{"formula": "CuAlGaS3Br", "sg": "Cm, No. 8", "xc": "GGA-PBEsol", "remark": "without LO-TO splitting", "top optical phonon [cm⁻¹]": 449}
{"formula": "Sn3O4", "sg": "Pbam, No. 55", "xc": "r2SCAN meta-GGA", "remark": "without LO-TO splitting", "top optical phonon [cm⁻¹]": 625, "lab value": "Sn3O4 (monoclinic, P21/c): highest zone-centre phonon = 700 cm⁻¹ (film, 295 K, Raman)"}
{"formula": "Mn3Pb", "sg": "Cmcm, No. 63", "xc": "r2SCAN meta-GGA", "remark": "doubtful; without LO-TO splitting", "top optical phonon [cm⁻¹]": 209}
{"formula": "CsLiCdS2", "sg": "P3m1, No. 156", "xc": "GGA-PBEsol", "remark": "without LO-TO splitting", "top optical phonon [cm⁻¹]": 322}